Calculated properties

NiHfN2 (I41/amd) by PET-OMat-S (machine-learned potential) (remark: not the ground state) => formation energy per atom -0.78 eV atom⁻¹
NbPt₃ (Pm3̄m, cubic), +0.5% isotropic strain within the (001) plane by CHGNet 0.3.0 (machine-learned potential) (remark: without LO-TO splitting) => highest optical phonon frequency at Γ 108 1/cm
MgB₂C₂ (Pnnm, orthorhombic), strained +3.6% in shear between [010] and [001] by r2SCAN+D3(BJ)-ATM => total (electronic + ionic) dielectric constant 11.9
W₂V₃ (Fmmm, orthorhombic) by GGA-PBEsol => frequency of the lowest Γ-point optical mode (negative values denote imaginary frequencies) 87.37 1/cm
WH (P6₃/mmc, hexagonal), -4.5% isotropic strain within the (0001) plane by GGA-PBEsol => frequency of the lowest Γ-point optical mode (negative values denote imaginary frequencies) 150.7 1/cm
Zn3Al (P-6m2) by LDA (remark: without LO-TO splitting) => highest optical phonon frequency at Γ 191 1/cm
Zn₂Mg₂SeTe₃ (R3m, rhombohedral), uniaxially strained by +1% along [112̄0] by HSE06 => frequency of the lowest Γ-point optical mode (negative values denote imaginary frequencies) 32.39 1/cm
TaAlB₄ (P6/mmm, hexagonal) by HSE06 => average volume per atom 8.8 A^3/atom
YAgS₂ (P2/m, monoclinic) by LDA => directional harmonic mean hole mass ⟨1/mh*⟩⁻¹ 0.405 m_e
GeSn₃O₈ (Pmmm, orthorhombic), lattice fixed to that of HfSn₃O₈ by TM => calculated band gap Eg 0.43 eV
alpha-quartz SiO2 (P3221), at 4.5 GPa by BKS (force field) => average volume per atom 11.6 A^3/atom [measured: SiO2 (P3221) at ambient pressure: volume = 12.56 Å³/atom (diffraction)]
Ta2NbIr (Fm-3m) by GGA-PBEsol => EPC constant λ 0.325, electron mean free path λ (300 K) 17.92 nm
In2Al3P5 (R3m) by r²SCAN => frequency of the lowest Γ-point optical mode (negative values denote imaginary frequencies) 45.89 1/cm, phonon thermal conductivity perpendicular to the c-axis at 300 K 42.02 W m⁻¹ K⁻¹
ScAsS₃ (R3c, rhombohedral) by LDA => formation energy per atom -1.07 eV atom⁻¹
In₄AsN₂P (Cm, monoclinic) by GGA-PBEsol => average volume per atom 20.5 A^3/atom
PdAgN₂ (R3̄m, rhombohedral), lattice fixed to that of PdAgO₂ by HSE06 => calculated band gap Eg 0.00 eV